{"compound": "SC16 GaAs", "system": "+2.4% biaxial strain in the (001) plane", "method": "GAM", "mean atomic volume [A^3/atom]": 24.2, "experiment": "unstrained GaAs (F-43m): volume 22.59 Å³/atom (diffraction)"}
{"compound": "CdHgZn2S4", "space_group": "I-42m", "method": "HSE06", "mean atomic volume [A^3/atom]": 22.7}
{"compound": "Sc2GeO4", "space_group": "R-3m", "system": "at 4.5 GPa", "method": "PBEsol", "mean atomic volume [A^3/atom]": 12.1}
{"compound": "Nb6Mg3Ag", "space_group": "Amm2", "method": "PET-OMat-S (machine-learned potential)", "mean atomic volume [A^3/atom]": 19.2}
{"compound": "Gd3Pd3AlGa2", "space_group": "Amm2", "method": "PET-OMat-S (machine-learned potential)", "mean atomic volume [A^3/atom]": 20.6}
{"compound": "Ca2Cu2CoO2S2", "space_group": "I4/mmm", "method": "MACE-MPA-0 (machine-learned potential)", "remark": "doubtful: it relaxed to a cell whose proportions differ from the given one's by over 8%", "mean atomic volume [A^3/atom]": 14.6}
{"compound": "La3BiSe2", "space_group": "P-3m1", "system": "+1% biaxial strain in the (0001) plane", "method": "r2SCAN", "mean atomic volume [A^3/atom]": 31.4}
{"compound": "Pt2CuAl4", "space_group": "R-3m", "method": "SevenNet-0 (machine-learned potential)", "mean atomic volume [A^3/atom]": 15.4}
{"compound": "Cs2Sc2Bi2S", "space_group": "I4/mmm", "method": "r2SCAN", "mean atomic volume [A^3/atom]": 35.6}
{"compound": "SnGe4Se3Te2", "space_group": "I4mm", "system": "-1% biaxial strain in the (110) plane", "method": "r2SCAN", "mean atomic volume [A^3/atom]": 25.4}
{"compound": "GaBN2", "space_group": "P-6m2", "method": "LDA", "mean atomic volume [A^3/atom]": 12.2}
{"compound": "Hf2V2C3N", "space_group": "R-3m", "method": "vdW-DF2", "mean atomic volume [A^3/atom]": 11.2}
{"compound": "In2Ga2AsSb3", "space_group": "R-3m", "system": "-1.5% uniaxial strain along [0001]", "method": "PBEsol", "mean atomic volume [A^3/atom]": 24.0}
{"compound": "Pd5AuIn4", "space_group": "P4/mmm", "system": "+1% biaxial strain in the (100) plane", "method": "MACE-MPA-0 (machine-learned potential)", "mean atomic volume [A^3/atom]": 17.7}
{"compound": "GdGaO3", "space_group": "Pm-3m", "method": "r2SCAN", "mean atomic volume [A^3/atom]": 11.1}
{"compound": "Nb2Co2GaBi", "space_group": "I-42d", "method": "MACE-MPA-0 (machine-learned potential)", "mean atomic volume [A^3/atom]": 17.3}